Calculated properties

formula & space group & system & theory & remark & work function [eV] & experiment \\
\hline
tetragonal titanium oxide Ti₄O₅ & I4/m, tetragonal & (100) slab, 6.6 Å film & LDA & - & 2.66 & - \\
CoCuSn & P63/mmc & (11-20) surface, 4.2 Å film & GGA-PBEsol & - & 4.34 & - \\
In2AlPSb2 & Imm2 & (010) surface, 6.6 Å film & GGA-PBEsol & - & 4.67 & - \\
orthorhombic Ni₂GeSi & Pmn2₁, orthorhombic & (100) slab, 8.4 Å film & GGA-PBEsol & - & 4.81 & - \\
rhombohedral Bi & - & (112̄0) slab, 11.5 Å film & GGA-PBE & - & 4.24 & Bi (R-3m): work function = 4.4 eV (average of many determinations) \\
orthorhombic Co-Cu-Al compound CoCuAl₂ & Pmc2₁, orthorhombic & (010) slab, 10.2 Å film & vdW-DF-C09 & - & 4.31 & - \\
L10 FeNi & P4/mmm, tetragonal & (110) slab, 8.7 Å film & GGA-PBEsol & - & 4.74 & - \\
rhombohedral hafnium titanium carbide Hf₃TiC₄ & R3̄m, rhombohedral & (112̄0) slab, 6.4 Å film & LDA & - & 3.63 & - \\
monoclinic Hf₂SSe₂Te & Pm, monoclinic & sheet, 2 layers & PBE+rVV10L & doubtful & 4.92 & - \\
orthorhombic TiOBr & Pmmn, orthorhombic & sheet, 2 layers & rev-vdW-DF2 & - & 5.05 & - \\
fcc Au & - & (111) slab, 7.2 Å film & LDA & - & 5.64 & work function = 5.5 eV ((111) face, two-photon photoemission) \\
cubic BiNa₃ & - & (110) slab, 10.8 Å film & GGA-PBEsol & - & 3.29 & - \\
Fe2CoCu & Pmmm & (110) surface, 4.2 Å film & GGA-PBEsol & - & 4.76 & - \\
monoclinic Co-Al compound CoAl₅ & P2/m, monoclinic & (001) slab, 6.5 Å film & GGA-PBEsol & - & 4.17 & - \\
cubic Ag-Y compound AgY & Pm3̄m, cubic & (110) slab, 12.7 Å film & r²SCAN & - & 3.35 & - \\
Ni-Cu compound NiCu & - & (11-20) film, about 7 Å thick ({110} on the underlying cubic axes), with Ru for the outermost Cu & LDA & - & 4.52 & - \\
tetragonal V-Zn-Al compound V₂ZnAl & P4/mmm, tetragonal & (110) slab, 9.1 Å film & GGA-PBEsol & - & 4.19 & - \\
gold copper antimonide AuCuSb₂ & - & (10-10) film, about 11 Å thick, with Ag for the outermost Sb & LDA & - & 4.89 & - \\
orthorhombic cobalt nickel silicide Co₂NiSi₆ & Immm, orthorhombic & (001) slab, 5.6 Å film & WC & - & 4.76 & - \\
hexagonal Mo-Ir compound MoIr & P6̄m2, hexagonal & (112̄0) slab, 9.6 Å film & SCAN & - & 4.57 & - \\
monoclinic MoWS₂Te₂ & Pm, monoclinic & sheet, 2 layers & LDA & - & 5.08 & - \\
CoP & - & (001) film, about 11 Å thick, with As for the outermost P & optB88-vdW & - & 5.04 & - \\
ZrAs2 & Pnma & (010) surface, 7.3 Å film & LDA & - & 4.62 & - \\
orthorhombic Rh-Co compound RhCo & Amm2, orthorhombic & (010) slab, 7.4 Å film & GGA-PBE & - & 4.84 & - \\
WSe2 & - & Nb substituting for W in a sheet, 25% Nb & r2SCAN+D3(BJ)-ATM & - & 5.44 & - \\
tetragonal W-Pt compound WPt & P4/mmm, tetragonal & (101) slab, 11.4 Å film & GGA-PBE & - & 5.17 & - \\
ZrCuSiP & P4/nmm & (100) surface, 7.1 Å film & GGA-PBEsol & - & 4.74 & - \\
indium telluride InTe & - & (110) film, about 11 Å thick, with Pb for the outermost In & GGA-PBEsol & - & 3.88 & - \\
hexagonal niobium sulfide NbS & P6̄m2, hexagonal & (112̄0) slab, 9.8 Å film & MS2 & - & 4.10 & - \\
trigonal cobalt telluride CoTe₂ & P3̄m1, trigonal & sheet, 4 layers & LDA & - & 5.02 & - \\
monoclinic tungsten carbide W₆C₅ & C2/m, monoclinic & (110) slab, 8.7 Å film & GGA-PBE & - & 4.41 & - \\
hexagonal zirconium molybdenum nitride ZrMoN₂ & P6̄m2, hexagonal & (112̄0) slab, 4.5 Å film & GGA-PBE & - & 3.49 & - \\